DFT results

rhombohedral bismuth aluminum fluoride (BiAlF6) (space group R-3)
functional: PBEsol+D3
remark: doubtful: it relaxed to a cell whose proportions differ from the given one's by over 8%
bulk modulus: 46 GPa

BaH2CdO2Cl2 (space group P3m1)
functional: MACE-MPA-0 (machine-learned potential)
remark: without LO-TO splitting
top optical phonon: 3661 cm⁻¹

tetragonal W2Mo2Si7Ge (space group I4mm), under 3 GPa pressure
functional: DFT-PBEsol
lowest optical phonon at the zone centre (negative if imaginary): 154.7 cm⁻¹

monoclinic zirconium nickel germanide (Zr2NiGe) (space group P21/m)
functional: DFT-HSE06
energy of formation: -0.71 eV per atom

rhombohedral Ge3Si5 (space group R3m)
functional: MACE-MPA-0 (machine-learned potential)
energy of formation: 0.00 eV per atom

orthorhombic SbNO (space group I212121)
functional: BEEF-vdW
volume: 20.6 Å³ per atom

Ga2PSb (space group Pmn21)
functional: DFT-HSE06
theoretical band gap: 0.60 eV

trigonal intermetallic Pd2AuGaSn (space group P3m1)
functional: DFT-PBEsol
energy of formation: -0.35 eV per atom

orthorhombic Y4AsBi3 (space group Cmmm)
functional: mBEEF
energy of formation: -1.19 eV per atom

orthorhombic InAlAsSb (space group Pmm2), +2.4% axial strain in the [010] direction
functional: DFT (LDA)
theoretical band gap: 0.00 eV

orthorhombic Na2H4O2BrI (space group Pmm2)
functional: DFT (LDA)
theoretical band gap: 3.32 eV

cubic intermetallic LiLuNiSn (space group F-43m)
functional: SevenNet-l3i5 (machine-learned potential)
longitudinal speed of sound in a polycrystal: 4.092 km/s
transverse speed of sound in a polycrystal: 2.120 km/s
elastic Debye temperature: 276.1 K

monoclinic YSbV2O8 (space group P2)
functional: DFT-r2SCAN
volume: 14.7 Å³ per atom

tetragonal Sr2MnTeO6 (space group I4/m)
functional: PBE0-1/3
remark: not the ground state
net moment: 0.50 μB per atom

trigonal TiMo2Si2C5 (space group P3m1)
functional: AM05
volume: 11.7 Å³ per atom

orthorhombic aluminum titanium tin oxide (Al4TiSnO10) (space group Amm2)
functional: BEEF-vdW
energy of formation: -2.77 eV per atom

La3Zn2Si (space group Cmmm)
functional: DFT-PBEsol
bulk modulus: 57 GPa

monoclinic SnGe4S2Te3 (space group Cm)
functional: optB86b-vdW
energy of formation: -0.26 eV per atom

Cd4BeTe5 (space group Imm2)
functional: DFT-PBEsol
transverse speed of sound in a polycrystal: 1.705 km/s
elastic Debye temperature: 180.5 K

Co2FeAl (space group Fm-3m), -3% biaxial strain in the (001) plane
functional: DFT-HSE06
net moment: 1.25 μB per atom
measured: unstrained Co2FeAl (Fm-3m): saturation moment per atom = 1.35 μB (polycrystal, 4.2 K, SQUID magnetometry)

Ba2CuSi (space group R3m)
functional: PET-OMAD-S (machine-learned potential)
volume: 35.7 Å³ per atom

tetragonal intermetallic TaRh2Ru (space group P4/mmm)
functional: DFT-r2SCAN
resistivity from phonons at 300 K (in the basal plane): 11.20 μΩ cm
resistivity from phonons at 300 K (along c): 9.145 μΩ cm
electron-phonon coupling constant λ: 0.392
electrons' mean free path at 300 K: 9.247 nm

YPdAs (space group F-43m)
functional: evGW0@r²SCAN
theoretical smallest direct gap: 0.696 eV

rhombohedral strontium calcium oxide (SrCaO2) (space group R-3m), biaxial ε∥ = -3%, (11-20) plane
functional: rigid-ion Morse (force field)
energy relative to the unstrained cell: 16.16 meV/atom
mean in-plane stress, positive in tension: -5.928 GPa

BeAg2PbS4 (space group I-4)
functional: DFT-r2SCAN
energy of formation: -0.44 eV per atom

KAuC2 (space group P4/mmm)
functional: DFT (LDA)
volume: 21.8 Å³ per atom

rhombohedral beryllium cadmium zinc telluride (Be3Cd2Zn2Te7) (space group R3m)
functional: PET-OMAD-S (machine-learned potential)
bulk modulus: 49 GPa

Mg3Pt2Cu (space group Cmmm)
functional: DFT-PBEsol
remark: without LO-TO splitting
top optical phonon: 327 cm⁻¹

SnZrSe3Te (space group P3m1)
functional: vdW-DF3-opt2
volume: 26.9 Å³ per atom

hexagonal silver copper aluminum oxide (AgCuAl2O4) (space group P-6m2), biaxial ε∥ = -2.4%, (0001) plane
functional: DFT-r2SCAN
strain normal to the (0001) plane: 0.669 %

trigonal silver aluminum gallium selenide (Ag3Al2GaSe6) (space group P31m)
functional: PET-OMat-S (machine-learned potential)
highest zone-centre vibration of the computed cell: 312.0 cm⁻¹
energy of mixing from AgAlSe2 and AgGaSe2 in the P3m1 structure: 1.003 meV/atom

monoclinic zirconium titanium tin sulfide (ZrTi2SnS8) (space group P2/m), biaxial ε∥ = +0.75%, (001) plane
functional: rVV10
remark: without LO-TO splitting
top optical phonon: 346 cm⁻¹